When a supported Ni_5 cluster on bare MgO(100) (adsorbed without reacting with the surface) is calculated with rev-vdW-DF2 (remark: the same calculation in r2SCAN+rVV10 missed its lab check; the flat form isn't level), the energy of the heaped or upright form less the flat-lying form is -1.31 eV.
We ran DFT (r2SCAN) on aluminum and tantalum co-doped ZrO2, monoclinic P21/c polymorph, 6.25% and 6.25% of cation sites respectively (+2% biaxial strain relative to the polar phase's (001) plane, lowest-energy orientation for this phase, one Zr28Al2Ta2O64 SQS cell) (remark: not checked against measurements) and found that its calculated VBM–CBM gap (counting any defect levels) is 4.13 eV.
When the reaction AlH2(Me-amd)* → AlH(Me-amd)* + H* on Al-terminated RuAl(100) (Me-amd: N,N'-dimethylacetamidinate) is calculated with rev-vdW-DF2, the length of the breaking Al-H bond in the transition state is 3.19 angstrom, the rigid-slab imaginary frequency at the first-order saddle point, given as a positive number is 433 cm^-1, the net Bader charge of the adsorbate at the transition state is -1.11 e and the zero-point vibrational energy correction to the forward reaction barrier is -0.09 eV.
We ran r2SCAN-D4//PBE0-D3(BJ) on the gas-phase reaction MoOF4 + SiH4 → Mo(O)HF3 + SiH3F (remark: not checked against measurements) and found that its Δ‡H (one step, 298 K, from separated reactants) is 86.7 kJ/mol.
We ran DFT (r2SCAN) on an O atom (bonded to 2 Ga and 1 Zn; 3.74 Å from the defect) at interstitial H (charge -1; as a hydroxyl; nearest metals Zn at 2.5 Å, In at 2.7 Å, In at 2.7 Å, Ga at 2.9 Å and Ga at 3.6 Å) in InGaZnO4 (amorphous, low density, 4.75 g/cm³) (remark: not checked against measurements; a learned potential made the glass; it may ionize in a larger cell; metals trap two of the electrons, and in HSE06 such forms are almost never as stable as charge +1; without the cell's charged background, about 0.2 eV higher per unit of positive charge; with the core hole its sign may differ) and found that its initial-state O 1s core-level shift (CLS) from the mean O binding energy in the defect-free film is 0.15 eV and its initial-state contribution to the O 1s binding energy shift, referenced to the same atom with no defect present is -0.03 eV.
When the reaction [CH3S]* + Ru(EtCp)2 → EtCp* + [CH3S]Ru(EtCp) (Ru(EtCp)2 = bis(ethylcyclopentadienyl)ruthenium) at a full inhibitor layer of methanethiol (bound by MeSH → CH3S* + ½ H2; 6.3 per nm²), less one molecule per cell, on Ru (0001), bare (in-plane cell area 1.57 nm², pressure of the gas 10 Pa) is calculated with transition-state theory on rev-vdW-DF2//r2SCAN+rVV10 (remark: not checked against measurements; no saddle was found; the products lie above the transition state; with estimated vibrations), the log10(net TOF / s⁻¹) at 150 °C, without competing reactions is -41.1, the log10(net TOF / s⁻¹) at 250 °C, without competing reactions is -32.7 and the log10(net TOF / s⁻¹) at 350 °C, without competing reactions is -27.0.
In the lab, Nb (Im-3m) shows a vacancy formation energy of 2.65 eV (by positron annihilation). We ran DFT (r2SCAN) on a neutral vacancy in Nb (Im-3m, no. 229) (remark: not checked against measurements) and found that its energy of formation is 2.85 eV.
When the gas-phase dissociative electron attachment e⁻ + SnMe3(OPh) → SnMe3 + OPh⁻ is calculated with ωB97M-V//ωB97X-D3(BJ) (remark: not checked against measurements), the 0 K thermochemical threshold energy is 0.75 eV.
When an isolated Cu adatom on O-covered Mo(110) (0.5 ML O in threefold hollows, 2×1 structure) is calculated with rev-vdW-DF2 (remark: the same calculation in r2SCAN+rVV10 missed its lab check on metal adatoms), the energy change on adsorbing an isolated atom on the surface (negative if bound) is -2.712 eV.
We ran ωB97X-D3(BJ) on gaseous Si(iBu)F2⁺ (singlet, cation of: difluoro(isobutyl)silicon) and found that its Si–C interatomic distance (central atom to ligand) is 1.811 angstrom, its Si–F interatomic distance (central atom to ligand) is 1.554 angstrom, its angle subtended at Si by C and F is 123 deg and its F-Si-F bond angle is 112 deg.
When CeO2 (Fm-3m, no. 225) (C1 (fluorite) structure, fully relaxed tensile deformation in the [110] direction) is calculated with DFT (r2SCAN), the lowest phonon frequency at 10% tensile strain (small-supercell wavevectors, translational modes excluded, negative if imaginary) is 2.16 THz and the lowest phonon frequency at 12.5% tensile strain (small-supercell wavevectors, translational modes excluded, negative if imaginary) is 1.25 THz.
When YRhIn (P-62m, no. 189) (geometry optimized at the r²SCAN level) is calculated with r2SCAN + Boltzmann transport with a constant mean free path (remark: this method missed its lab check; so anisotropic that a polycrystal's value can lie far from the mean), the 295 K Hall concentration (unsigned, from the mean Hall coefficient) is 3.50 ×10²² cm⁻³ and the ratio of Hall mobility to mean free path (in nm) at 295 K is 0.964 cm²/Vs.
When the gas-phase reaction [Zn(acac)2]2 → 2 Zn(acac)2 (acac: acetylacetonato) is calculated with ωB97M-V//PBE0-D3(BJ) (remark: not checked against measurements; the dimer is a loose pair), the dissociation enthalpy (T = 298 K) is 60.1 kJ/mol, the Gibbs free energy change of the reaction at 298 K and 1 bar is 0.0 kJ/mol, the Gibbs free energy change of the reaction at 500 K and 1 bar is -43 kJ/mol and the Gibbs free energy change of the reaction at 700 K and 1 bar is -86 kJ/mol.
When interstitial H in hexagonal La2O3 (P-3m1) (in the growth that favours it most, with chemical potentials relative to the elements of -0.71 eV for H) is calculated with r2SCAN with HSE06 band edges (remark: a lower state may be missing; not checked against measurements), the formation energy at the VBM for charge state +1 is -1.76 eV, the formation energy at the VBM for charge state -1 is 4.66 eV and the midgap formation energy is 0.88 eV.
When substitutional oxygen on the carbon site in 3C-SiC (defect charge +2, carrier-phonon scattering not included) is calculated with HSE06 (partly with r2SCAN force constants) + T-matrix and Boltzmann transport (remark: the same calculation in r2SCAN missed its lab check on dopants that give free carriers; the defect's scattering is probably a little low; may not be converged in the phonon mesh), the lattice thermal conductivity (LTC) with 1 × 10^17 defects/cm^3 at T = 300 K is 540 W/mK, the κ_L at 300 K with 1 × 10¹⁸ defects/cm³ is 531 W/mK, the lattice thermal conductivity at 300 K for a defect concentration of 1 × 10¹⁹ cm⁻³ is 473 W/mK, the lattice thermal conductivity at 300 K for a defect concentration of 1 × 10²⁰ cm⁻³ is 303 W/mK and the 300 K lattice thermal conductivity at a defect density of 1E21 cm-3 is 143 W/mK.
When the initial uptake of MoCl5 after the inhibitor (dimethylamino)trimethylsilane (100 Pa; a full layer wherever it stays) on bare TiC(100) versus amorphous SiO2 with 4.1 OH per nm² (precursor at 10 Pa) is calculated with transition-state theory on r2SCAN+rVV10 (no better than guessing on published processes) (remark: this method missed its lab check on sticking probabilities; first steps on ideal surfaces, not a film's selectivity; one patch of a glass that a learned potential made; the slab has a lower form; this approach missed its lab check on selectivity), the log₁₀ of the uptake-rate ratio of TiC(100) to SiO2 at 250 °C is 16.2.
When the gas-phase abstraction Ir(acac)(cod) + H → Ir(CH3C(O)CHC(CH2)O)(cod) + H2 (acac: acetylacetonate, cod: 1,5-cyclooctadiene) is calculated with transition-state theory with Eckart tunneling on ωB97M-V//ωB97X-D3(BJ) (remark: not checked against measurements), the log10 k_HPL at 100 °C (k in cm³/molecule/s) is -14.8, the log10 k_HPL at 200 °C (k in cm³/molecule/s) is -14.0, the log10 k_HPL at 300 °C (k in cm³/molecule/s) is -13.4 and the log10 k_HPL at 400 °C (k in cm³/molecule/s) is -13.0.
We ran ωB97M-V//ωB97X-D3(BJ) on gaseous Mo(CO)(NO) (name: carbonyl(nitrosyl)molybdenum) (remark: a ground state's spin is unsure; spin-contaminated) and found that its contribution of molybdenum 4d atomic orbitals to the molecular orbital that loses an electron on vertical ionization is 76 %, its contribution of oxygen 2p atomic orbitals to the molecular orbital that loses an electron on vertical ionization is 13 %, its contribution of carbon 2p atomic orbitals to the molecular orbital that loses an electron on vertical ionization is 10 % and its RMS radius of the orbital vacated by vertical ionization is 1.5 angstrom.
We ran hybrid DFT (HSE06) on substitutional germanium on the silicon site complexed with a vacant silicon site in beta-Si3N4 (P63/m, no. 176) (-1 charge state, S = 1/2, symmetry close to C1) and found that its total spin population on the Ge atoms is 0.00 electrons, its total spin population on the N atoms is 0.98 electrons and its total spin population on the Si atoms is 0.02 electrons.
We ran ωB97M-V//ωB97X-D3(BJ) on gaseous BMe(NH3) (name: ammine(methyl)boron) (remark: not checked against measurements) and found that its vertical IP is 6.34 eV and its adiabatic ionisation energy is 5.89 eV.
When intact adsorbed RuO4 on bare (110)-oriented tungsten surface (coverage = 0.88/nm2) is calculated with r2SCAN on r2SCAN+rVV10 geometries (remark: partly dissociated, with a bond stretched by over 18%; at best metastable, as a reacted form is lower), the work function of the adsorbate-covered surface is 5.08 eV.
When the gas-phase reaction Ti(MeCp)(NEt2)3 → Ti(MeCp)(NEt2)2 + NEt2 is calculated with ωB97M(2)//PBE0-D3(BJ) (remark: not checked against measurements), the bond dissociation enthalpy (BDE) at 298 K is 280.0 kJ/mol.
When Hf(OtBu)4 adsorbed on hydroxylated α-Al2O3(0001), with 15.3 bridging OH per nm² (coverage 0.73 per nm², intact) is calculated with HSE06-D3//r2SCAN+rVV10 (remark: not checked against measurements), the E_ad (negative values indicate attraction to the surface) is -1.26 eV.
When a free-standing (110) slab of tetragonal (P42/nmc) ZrO2 with 4 cation layers (indexing cell: 3.6 × 3.6 × 5.2 Å, in-plane lattice: relaxed, reference area: as cut, surfaces: bare, symmetry: fixed) is calculated with r2SCAN+rVV10 (remark: not checked against measurements; keeps its phase only while its symmetry is held), the mean bond length of surface oxygen with 2 cation neighbours is 2.04 angstrom, the average net atomic charge (Bader) of surface oxygen with 2 cation neighbors is -1.27 e, the mean bond length of surface oxygen with 4 cation neighbours is 2.23 angstrom and the average net atomic charge (Bader) of surface oxygen with 4 cation neighbors is -1.34 e.
We ran r2SCAN+rVV10 on the etch step *AlCl2 + *Cl → AlCl3(g) (the Al is an adatom, and takes Cl from the terrace) on Al(111) with 0.9 Cl per nm² on its terrace (1.10 nm² cell) (remark: not checked against measurements) and found that its net reaction energy after product desorption is 0.86 eV, its surface reaction energy before product desorption is -0.33 eV and its product desorption energy is 1.19 eV.
When the reaction O-H* + MoCl5 → O-MoCl4* + HCl at a full inhibitor layer of dichlorodimethylsilane (bound by SiMe2Cl2 + H* → SiC2H6Cl* + HCl; 2.8 per nm²), less one molecule per cell, on amorphous SiO2 surface with an OH density of 4.1 nm⁻² (A = 1.45 nm² per cell) is calculated with r2SCAN+rVV10 (remark: not checked against measurements; one patch of a glass that a learned potential made; the slab has a lower form), the transition-state energy referenced to the reactants at infinite separation is 0.25 eV, the ΔE‡ (from the adsorbed state) is 0.92 eV, the transition-state energy difference between the inhibited and uninhibited surfaces (inhibited − uninhibited, each at its best site) is 0.66 eV, the reaction energy to the adsorbed products, relative to the separated reactants is -0.37 eV and the overall reaction energy, separated reactants to separated products is -0.07 eV.
When tricarbonyl(1,3-cyclohexadiene)ruthenium adsorbed on hydroxylated anatase TiO2(001), with 4.7 terminal OH per nm² (not dissociated, surface concentration 0.78E14 cm-2) is calculated with ωB97M-V//r2SCAN+rVV10 (remark: not checked against measurements; the real surface's reconstruction is left out), the E_ad (negative values indicate attraction to the surface) is -0.82 eV.
When an additional O atom in a-MoN (one cell, deepest site, neighbors: Mo (1.96 Å), Mo (2.01 Å), Mo (2.31 Å), ZPE excluded) is calculated with PBEsol on rescaled r2SCAN geometries (remark: not checked against measurements; a most stable site has a host atom moved to another place, and a lower one may have been missed; a learned potential made the glass), the solution energy per atom at the energetically most favourable site, relative to spin-triplet O2(g) is -3.45 eV.
We ran r2SCAN-D4//ωB97X-D3(BJ) on dissociative ionization of gaseous POF into PO + F⁺ + 2 e⁻ by electron impact (remark: not checked against measurements) and found that its 0 K thermochemical threshold energy is 23.10 eV.
We ran r2SCAN+rVV10//PBE0-D3(BJ) on the gas-phase reaction Al(N(CH3)2)2(MeCp) → Al(N(CH3)2)(CH3N)(MeCp) + CH3 (remark: not checked against measurements) and found that its Δ_rH(298 K) is 309.4 kJ/mol.
We ran ωB97M-V//ωB97X-D3(BJ) on the dissociation of PtCl2⁻ into PtCl⁻ and Cl in the gas phase (remark: not checked against measurements) and found that its dissociation energy D_0 is 4.93 eV.
When GaAs (F-43m) with Mg on 3.12% of the Ga sites (6.9×10²⁰ cm⁻³) (periodic array of neutral dopants, at the undoped r2SCAN lattice, no spin-orbit coupling) is calculated with HSE06 on r2SCAN geometries (remark: this method missed its lab check), the calculated band gap change of the undoped host at the same hole concentration in a jellium background is -0.017 eV, the increase in the absorption threshold energy on adding the same number of holes to the undoped host in jellium is 0.424 eV, the hole optical mass in the jellium-doped pure host at equal carrier density is 0.401 m0 and the unscreened plasmon energy of the undoped host at matched hole density in a homogeneous neutralizing background is 1.54 eV.